Simulation summary

Q: What does MACE-MPA-0 (machine-learned potential) give for CoRu8 (space group I4/mmm)?
A: The lowest optical phonon at the zone centre (negative if imaginary) is 132.9 cm⁻¹.

Q: What does r2SCAN give for WIn2OF5 (space group I4mm) (at 6 GPa)?
A: The volume is 15.1 Å³/atom.

Q: What does r2SCAN give for Ge2NbO14Sc3Sr3 (space group P321)?
A: The volume is 14.3 Å³/atom.

Task: estimate the HSE06 result for NpSi (space group P21/m) (+3% biaxial strain parallel to (100)).
Answer: magnetic moment 0.00 μB/atom

Experiment gives BGdPd3 (Pm-3m) a volume of 14.25 Å³/atom (diffraction).
Q: What does PET-OMat-S (machine-learned potential) give for BGdPd3 (space group Pm-3m)?
A: The volume is 16.3 Å³/atom.

Task: estimate the rev-vdW-DF2 result for As2CrSe6 (space group R3) (+0.8% biaxial strain parallel to (0001)).
Answer: strain normal to the (0001) plane -0.383 %

Q: What does HSE06 give for Pd3Pt3Rh2 (space group C222)?
A: The volume is 14.6 Å³/atom.

Q: What does HSE06 give for AsGa6P5 (space group C222) (-1.6% uniaxial strain parallel to [010])?
A: The computed band gap is 2.00 eV.

Task: estimate the r2SCAN result for MnNi4Pt3 (space group P4/mmm) (remark: not the ground state; doubtful).
Answer: lowest optical phonon at the zone centre (negative if imaginary) 59.51 cm⁻¹

Task: estimate the r2SCAN result for NiPdSi2 (space group P4mm).
Answer: lattice constant a 3.237 Å, lattice constant c 4.896 Å, density 7.163 g/cm³ and mean distance to the nearest neighbour 2.356 Å

Q: What does r2SCAN give for Au4Cd3Zr2 (space group P-3m1)?
A: The bulk modulus is 120 GPa.

Experiment gives TaS2 (hexagonal) a formation enthalpy of -354 kJ/mol (298 K).
Q: What does SevenNet-l3i5 (machine-learned potential) give for TaS2 (tantalum disulfide) (space group P42/mnm)?
A: The formation energy is -0.89 eV/atom.

Task: estimate the r2SCAN+D3(BJ) result for Zr2S3Se (space group Fmm2) (at 12 GPa).
Answer: density of states within about 0.2 eV of the Fermi level 0.370 states/eV per atom

Q: What does HSE06 give for BaO3Sb (space group C2/m)?
A: The volume is 15.2 Å³/atom.

Task: estimate the TPSS result for Be2NaP3Zn2 (space group R3m) (R3m ordered phase, 67% dissimilar pairs) (remark: doubtful: it includes the strain energy of another functional's geometry).
Answer: energy relative to the R-3m order with 67% unlike pairs -31.40 meV/atom

Q: What does PBEsol give for CuKMgTe2 (space group P2/c) (remark: doubtful)?
A: The hole mass (harmonic mean over directions) is 1.064 m_e.

Q: What does PBEsol0 give for He (helium) (space group Fm-3m) (under 4 GPa pressure)?
A: The computed band gap is 21.36 eV.

In experiments on unstrained Co2MnSi (full-Heusler, Fm-3m), the band gap is 0 eV (metallic, no gap).
Q: What does HSE06 give for Heusler Co2MnSi (+2% biaxial strain parallel to (111))?
A: The computed band gap is 0.00 eV.

Q: What does r2SCAN give for KVCl6 (space group F-43m) (+2% uniaxial strain along [111])?
A: The energy relative to the unstrained cell is 0.358 meV/atom and the uniaxial stress, positive in tension is 0.294 GPa.

Task: estimate the r2SCAN result for Mn3Sn (space group P63/mmc) (under 6 GPa pressure).
Answer: magnetic moment 2.65 μB/atom

Q: What does evGW0@r2SCAN give for Ca2HgO3 (space group P-3m1)?
A: The computed smallest direct gap is 3.036 eV.

Task: estimate the PET-OMat-S (machine-learned potential) result for Al2Mo (space group I4/mmm) (remark: doubtful: the cell is unstable against strain in DFT).
Answer: elastic constant C11 117.7 GPa, elastic constant C12 219.1 GPa, elastic constant C13 99.99 GPa, elastic constant C33 224.4 GPa and elastic constant C44 90.93 GPa

Q: What does r2SCAN give for GeMnSc (space group P4/nmm)?
A: The magnetic moment is 1.25 μB/atom.

Task: estimate the PBEsol result for PbHg3S4 (space group P-43m).
Answer: lowest optical phonon at the zone centre (negative if imaginary) 15.57 cm⁻¹, mean electronic relative permittivity 8.838, long-wavelength refractive index (mean over directions) 2.973 and birefringence (extraordinary less ordinary index) 0.000